Calculated properties

crystal	symmetry	functional	result	lab value
Rb2Sn2Te3	P2_1/c	r2SCAN+rVV10	total magnetic moment per atom 0.0 μB/atom	-
Ag18In9Al8BO36	P-3m1	r2SCANh	total magnetic moment per atom 0.0 μB/atom	-
Ba2MgMoO6	Fm-3m	r2SCAN meta-GGA	electron polaron level depth (E_CBM − ε_pol) 1.10 eV; self-trapping energy of the electron polaron 0.27 eV	-
thortveitite (Sc2Si2O7)	-	r2SCAN+rVV10	shear modulus μ 78 GPa; modulus of elasticity 205 GPa	Young's modulus 229 GPa (beta (type C), ceramic, 300 K, nanoindentation)